Q: What does MS0 give for CaZrPI (R3m)?
A: The calculated band gap is 0.00 eV.

Q: What does OFR2 give for Au$_5$Zn (P$\bar{6}$2m, hexagonal)?
A: The calculated band gap is 0.00 eV.

Q: What does rSCAN give for VRu$_3$ (Pm$\bar{3}$m, cubic)?
A: The calculated band gap is 0.00 eV.

Task: estimate the r²SCAN result for Ta4RhCu3Al4 (Amm2) (at 10 GPa).
Answer: calculated band gap 0.00 eV

Q: What does HSE give for ordered Hf$_2$Fe$_2$CuRhAl$_{0.5}$In$_{1.5}$ (Fmm2, orthorhombic) (-1% (001) biaxial strain)?
A: The calculated band gap is 0.00 eV.

Task: estimate the GLLB-SC result for MgScAlTe4 (I-4) (+1% uniaxial strain along [110], other dimensions held).
Answer: calculated band gap 2.65 eV

Q: What does HSEsol give for CdSnBi$_2$ (Fm$\bar{3}$m, cubic)?
A: The calculated band gap is 0.00 eV.

Q: What does HSE give for SrF$_2$ (P4/nmm, tetragonal)?
A: The calculated band gap is 8.74 eV.

Task: estimate the HSE result for BaAgPb$_6$ (P4/mmm, tetragonal).
Answer: calculated band gap 0.00 eV

Q: What does HSE give for BaTi$_2$O$_5$ (Pnma, orthorhombic) (+1.5% (100) biaxial strain, out-of-plane dimension fixed)?
A: The calculated band gap is 4.45 eV.
When unstrained BaTi2O5 (C2) is measured, the band gap is 3.4 eV (single crystal, optical absorption edge).

Q: What does HISS give for C$_{26}$H$_{26}$Br$_2$N$_2$Te$_3$ (P$\bar{1}$, triclinic)?
A: The calculated band gap is 1.40 eV.

Q: What does vdW-DF-cx give for Cu$_2$AlBS$_4$ (Aem2, orthorhombic)?
A: The calculated band gap is 1.03 eV.

Q: What does LDA give for Pt$_2$Co$_3$ (P$\bar{3}$m1, trigonal)?
A: The calculated band gap is 0.00 eV.

Task: estimate the r2SCAN+SOC result for Ni$_8$AuInSn$_2$ (P3m1, trigonal) (pressurized to 8 GPa).
Answer: calculated band gap 0.00 eV

Q: What does HISS give for VCo$_3$ (P6$_3$/mmc, hexagonal) (+1.5% (0001) biaxial strain)?
A: The calculated band gap is 0.00 eV.

Q: What does rev-vdW-DF2 give for SnTiPtSe$_6$ (P312, trigonal)?
A: The calculated band gap is 0.00 eV.